First-principles data

SrCu₂Si₂ (I4/mmm), (103) surface plane by the study of adsorption in HSE06+D4 (starting from r2SCAN's structures) → HSE06-D4 Ead of H -0.60 eV, CO adsorption energy (HSE06+D4) -1.03 eV, difference in adsorption energies (H minus CO) at the HSE06-D4 level 0.44 eV
Na₃BiO₄ (P2/c) by r2SCAN+rVV10 → incompressibility 72 GPa
PrAgGe (P63mc), (10-12) surface by r²SCAN → γ_surf 1.06 J/m^2
Mo₃N₂ (Immm) by r²SCAN → ρ 9.44 g/cm³, formation energy ΔEcp relative to the most competing phases 68 meV/atom, cohesive energy (E_coh) 5.66 eV atom⁻¹, D(EF) 0.42 per eV per atom
Ga4As2O9 (Pbam) by r²SCAN → static relative permittivity 11.5
Sc₃TeSe (P2₁/m) by r²SCAN → formation enthalpy -1.20 eV atom⁻¹
chalcopyrite BeSnP₂, (112) surface plane by r²SCAN (remark: may be polar) → γ_surf 1.01 J/m^2
D022 NbPd₃ (I4/mmm) by GGA-PBEsol → incompressibility 228 GPa
La₃Te₂S (P3̄m1) by LDA → E_surf for the lowest-energy termination of the most easily formed face 0.60 J/m^2, WF of the most easily formed facet in its most stable termination 2.96 eV
Zn₈Ge₈Te₈SO₄₇ (P1) by r2SCANh → theoretical bandgap 2.62 eV
SrIn₂O₄ (Pnma), (001) surface plane by G0W0 from r2SCAN, with the vacuum from r2SCAN → G0W0 ionization potential 7.13 eV, E_vac − E_CBM (G_0W_0) 3.27 eV
Sr₂Bi₂Te₅ (P3̄m1) by r²SCAN → energy separation between the highest and second-highest valence bands at the VBM k-point 0.79 eV
ZrMo₂Al₄ (I4/mmm), (001) surface plane by r²SCAN → γ_surf 2.16 J/m^2
CoNiAs (Amm2) by r²SCAN → mean atomic volume 12.2 Å³ per atom
Fe₇(BP₄O₁₆)(PO₄)₄ (P1) by r2SCAN+U → mean atomic volume 15.3 Å³ per atom
Fe5Ga2Al (I4/mmm) by r²SCAN → mean atomic volume 12.6 Å³ per atom
Mg₂GeO₄ (Fd3̄m) by HSE → theoretical bandgap 5.25 eV; vs observed: Mg2GeO4 (spinel, Fd-3m): optical gap 5.1 eV (film, spectroscopic ellipsometry)
TaB (Cmcm) by r²SCAN → mean atomic volume 11.2 Å³ per atom; vs observed: volume 11.21 Å³/atom (diffraction)
Cu₂SiTeS₂ (Imm2) by r²SCAN → modulus of rigidity 35 GPa, Young's modulus of elasticity 91 GPa
chalcopyrite LiGaTe2 (I-42d) by r²SCAN → formation enthalpy -0.74 eV atom⁻¹
MgGaF₅ (P1̄) by r²SCAN → modulus of rigidity 42 GPa, Young's modulus of elasticity 108 GPa
Cu2CdSiSe4 (I-42m) by r2SCAN+rVV10 → equilibrium crystal shape (ECS) elongation 1, flatness of the equilibrium crystal shape 1.37, largest {hkl} Wulff area fraction 37 %, area-averaged γ of the equilibrium crystal shape (ECS) 0.58 J/m^2, E_f of a 5 nm nanoparticle -0.357 eV atom⁻¹, Wulff shape sphericity Ψ 0.94
NaYSi₄ (I4̄m2) by r²SCAN → ρ 3.17 g/cm³, formation energy ΔEcp relative to the most competing phases 89 meV/atom, cohesive energy (E_coh) 4.23 eV atom⁻¹, D(EF) 0.24 per eV per atom
CuBe₂GaTe₄ (I4̄2m) by the study of doping limits (r2SCAN, against HSE06's band edges) → n-type doping limit below the CBM 0.75 eV, p-type pinning level E_pin − E_VBM 0.01 eV, min(n-type doping limit below CBM, p-type doping limit above VBM) 0.01 eV
BaGe₆ (Cmcm) by r²SCAN → mean atomic volume 23.1 Å³ per atom; vs observed: volume 22.73 Å³/atom (293 K, diffraction)
Ag₈Hg₇MoSb₈Se₁₆ (P1) by r2SCAN+rVV10 → formation enthalpy -0.07 eV atom⁻¹
Ag16Cd7CrSi8O32 (C2) by r²SCAN → incompressibility 82 GPa
HfPtSi (Pnma), (112) surface plane by GGA-PBEsol → γ_surf 2.17 J/m^2
AgCdGaTe₃ (I4̄2d) by r2SCAN+rVV10 → formation enthalpy -0.36 eV atom⁻¹
BaP₂ (P2₁/c) by r²SCAN → theoretical bandgap 0.77 eV
spinel ZnGa₂O₄ (Fd3̄m), neutral vacant Ga site by r²SCAN → change in net magnetic moment per vacancy 1 μB
Ni₃B (Pnma), (111) surface plane, non-spin-polarized by GGA-PBEsol → γ_surf 2.72 J/m^2